| compound | space group | experimental value | functional | incompressibility [GPa] |
|---|---|---|---|---|
| BiGaO3 | R3c | - | r2SCAN+U | 116 |
| AuAlO2 | P42/mmc | - | r2SCAN+rVV10 | 139 |
| calcium metavanadate | P-3 | CaV2O6 (C2/m): bulk modulus = 49.1 GPa (powder, high-pressure synchrotron X-ray diffraction) | r²SCAN | 81 |
| Hf2Ta2CN3 | R-3m | - | r²SCAN | 297 |
| Nb3C2N | P-3m1 | - | r²SCAN | 312 |
| La5AuTe4 | I4/mmm | - | r²SCAN | 58 |
| Na6Li16CaP8 | Fm-3m | - | r2SCAN+rVV10 | 43 |
| ordered HgAs0.75P1.25 | P1 | - | r2SCAN+rVV10 | 58 |
| SrLa2O4 | Pnma | - | r²SCAN | 86 |
| LiNi7O8 | P-1 | - | r²SCAN | 200 |
| Cs4OF2 | Cmmm | - | r2SCAN+rVV10 | 19 |
| SrC3F | P-3m1 | - | r²SCAN | 125 |
| Cu2AlTe2I | I-4m2 | - | r²SCAN | 51 |
| Fe4Ni3Cu | I4/mmm | - | r²SCAN | 189 |
| LiSc2O3 | P-3m1 | - | r²SCAN | 131 |
| Na2TaNbO4 | Pmma | - | r²SCAN | 166 |
| Cs2Si2Te5 | P213 | - | r2SCAN+rVV10 | 11 |
| Ag2Mg5Cd3I18 | P1 | - | r2SCAN+rVV10 | 20 |
| barium indium niobate | P4mm | - | r2SCAN+rVV10 | 146 |
| KMn2FeO6 | Cmcm | - | r2SCAN+U | 66 |
| Zr2SnGeTe2 | P4/nmm | - | r²SCAN | 91 |
| CaZnGaSi5As2 | P-3m1 | - | r²SCAN | 78 |
| ThSn4 | P4/mmm | - | r²SCAN | 67 |
| YTaNb2O6 | C2221 | - | r²SCAN | 172 |